With HSE06, we obtain for Sr6Bi2O11 (#1) a high-frequency dielectric constant ε∞ of 3.63, an index of refraction of 1.90, a linear birefringence of 0.033, a sub-bandgap reflectance of 0.097 and an electronic part of the polarisability (αel) of 34.5 Å³ per formula unit. With r2SCAN, we obtain for GeO2 (germanium(IV) oxide) (#46) a high-frequency dielectric constant ε∞ of 2.30, an ionic dielectric constant of 1.83, an index of refraction of 1.52, a linear birefringence of 0.044, a sub-bandgap reflectance of 0.042 and an electronic part of the polarisability (αel) of 4.17 Å³ per formula unit. In the lab, GeO2 (P42/mnm) shows an electronic permittivity of 4.4 (along c). In the lab, GeO2 (amorphous) shows a refractive index of 1.607 (at 589 nm). In the lab, GeO2 (hexagonal, P3121) shows a size of the birefringence of 0.04. Calculations on Rb2S2 (P-62m) with r2SCAN and r2SCAN+rVV10 yield a high-frequency dielectric constant ε∞ of 2.98, an ionic dielectric constant of 2.29, an index of refraction of 1.73, a linear birefringence of 0.168, a sub-bandgap reflectance of 0.071 and an electronic part of the polarisability (αel) of 12.8 Å³ per formula unit. With PBEsol+U, we obtain for Sr7CaRh2O12 (#155) a high-frequency dielectric constant ε∞ of 6.34, an ionic dielectric constant of 10.4, an index of refraction of 2.52, a linear birefringence of 0.108, a sub-bandgap reflectance of 0.186 and an electronic part of the polarisability (αel) of 47.5 Å³ per formula unit. Calculations on Cs3AsO4 (caesium arsenate) (#62) with HSE06 yield a high-frequency dielectric constant ε∞ of 2.67, an index of refraction of 1.63, a linear birefringence of 0.003, a sub-bandgap reflectance of 0.058 and an electronic part of the polarisability (αel) of 16.1 Å³ per formula unit. Calculations on BaGaF5 (#19) with HSE06 yield a high-frequency dielectric constant ε∞ of 2.27, an index of refraction of 1.51, a linear birefringence of 0.019, a sub-bandgap reflectance of 0.041 and an electronic part of the polarisability (αel) of 6.91 Å³ per formula unit. Calculations on Sr3CrTi2O9 (#12) with r2SCAN+U and HSE06 yield a high-frequency dielectric constant ε∞ of 5.49, an index of refraction of 2.34, a linear birefringence of 0.112, a sub-bandgap reflectance of 0.162, an electronic part of the polarisability (αel) of 25.1 Å³ per formula unit and a largest ωLO among the polar modes of 838 cm^-1. With HSE06, we obtain for MgSn2O3 (#62) a high-frequency dielectric constant ε∞ of 6.11, an index of refraction of 2.47, a linear birefringence of 0.418, a sub-bandgap reflectance of 0.180 and an electronic part of the polarisability (αel) of 14.1 Å³ per formula unit. Calculations on betaII-dilithium manganese silicate with HSE06 yield a high-frequency dielectric constant ε∞ of 2.84, an index of refraction of 1.68, a linear birefringence of 0.045, a sub-bandgap reflectance of 0.065 and an electronic part of the polarisability (αel) of 7.60 Å³ per formula unit. With r2SCAN, we obtain for Cu4In3AlSe8 (#1) a high-frequency dielectric constant ε∞ of 10.1, an ionic dielectric constant of 2.69, an index of refraction of 3.17, a linear birefringence of 0.009, a sub-bandgap reflectance of 0.271 and an electronic part of the polarisability (αel) of 68.3 Å³ per formula unit. Calculations on KBaAsO4 (#62) with r2SCAN (remark: has imaginary modes) yield a high-frequency dielectric constant ε∞ of 2.89, an ionic dielectric constant of 8.56, an index of refraction of 1.70, a linear birefringence of 0.009, a sub-bandgap reflectance of 0.067 and an electronic part of the polarisability (αel) of 10.9 Å³ per formula unit. With r2SCAN and HSE06, we obtain for GdNiBi (#216) a high-frequency dielectric constant ε∞ of 17.9, an ionic dielectric constant of 2.93, an index of refraction of 4.24, a linear birefringence of 0.000, a sub-bandgap reflectance of 0.382 and an electronic part of the polarisability (αel) of 13.9 Å³ per formula unit. With r2SCAN, we obtain for K2Mo3O10 (dipotassium trimolybdate) (#15) a high-frequency dielectric constant ε∞ of 3.15, an ionic dielectric constant of 5.36, an index of refraction of 1.77, a linear birefringence of 0.088, a sub-bandgap reflectance of 0.078 and an electronic part of the polarisability (αel) of 24.3 Å³ per formula unit. With r2SCAN and PBEsol+U, we obtain for MgMn2Se3 (#71) a high-frequency dielectric constant ε∞ of 8.32, an ionic dielectric constant of 14.7, an index of refraction of 2.89, a linear birefringence of 0.022, a sub-bandgap reflectance of 0.235 and an electronic part of the polarisability (αel) of 20.5 Å³ per formula unit. With r2SCAN, we obtain for Ca4As2S (#122) a high-frequency dielectric constant ε∞ of 7.20, an ionic dielectric constant of 12.2, an index of refraction of 2.68, a linear birefringence of 0.031, a sub-bandgap reflectance of 0.209 and an electronic part of the polarisability (αel) of 27.7 Å³ per formula unit. With r2SCAN, we obtain for Zn2GeSiN4 (#121) a high-frequency dielectric constant ε∞ of 5.22, an ionic dielectric constant of 4.26, an index of refraction of 2.29, a linear birefringence of 0.001, a sub-bandgap reflectance of 0.153 and an electronic part of the polarisability (αel) of 12.0 Å³ per formula unit.